According to DFT (PBEsol), L10 iron platinum (+1% biaxial strain in the (001) plane) has a DOS within ~0.2 eV of EF of 0.669 states/eV per atom, an average vF of 4.985 10⁵ m/s, an electron spin polarization in an energy window around EF of -38.38 %, a maximum spin magnetic moment on a single atom of 2.883 Bohr magnetons, a strain-induced change in total energy of 2.708 meV/atom and a ⟨σ∥⟩ (tension positive) of 3.176 GPa. When FePt (P4/mmm) is measured, the ordered moment is 2.8 μB (for Fe, by neutron diffraction, on a bulk sample).

At the DFT (PBEsol) level, tetragonal La2ScTiO6 in P4/mmm shows a DOS within ~0.2 eV of EF of 0.396 states/eV per atom.

According to DFT (PBEsol), monoclinic PdNi3Si4 in Pm (+1.2% uniaxial strain along [001]) has a DOS within ~0.2 eV of EF of 0.304 states/eV per atom, a strain-induced change in total energy of 0.553 meV/atom and a uniaxial stress (tension positive) of 1.478 GPa.

At the DFT (PBEsol) level, PtAg in P63/mmc (on the lattice of CoAg) (remark: doubtful) shows a DOS within ~0.2 eV of EF of 0.344 states/eV per atom.

According to r2SCAN meta-GGA, rhombohedral Ag3Cu3Al2 in R-3m has a DOS within ~0.2 eV of EF of 0.254 states/eV per atom.

According to DFT-LDA, Si4C3Ge in P3m1 has a DOS within ~0.2 eV of EF of 0.218 states/eV per atom.

At the DFT (PBE) level, TiCo2Al2 in I4/mmm (+1% biaxial strain in the (001) plane) shows a DOS within ~0.2 eV of EF of 0.930 states/eV per atom, an electron spin polarization in an energy window around EF of -23.75 %, a maximum spin magnetic moment on a single atom of 1.339 Bohr magnetons, a strain-induced change in total energy of 0.823 meV/atom and a ⟨σ∥⟩ (tension positive) of 0.894 GPa.

According to DFT (PBEsol), tetragonal CoNiRhAl in I-4m2 has a DOS within ~0.2 eV of EF of 1.030 states/eV per atom, an average vF of 2.544 10⁵ m/s, an electron spin polarization in an energy window around EF of -46.45 %, a maximum spin magnetic moment on a single atom of 1.232 Bohr magnetons, a Drude plasma energy ħω_p averaged over directions of 4.854 eV and an unscreened plasma energy in the basal plane of 4.765 eV.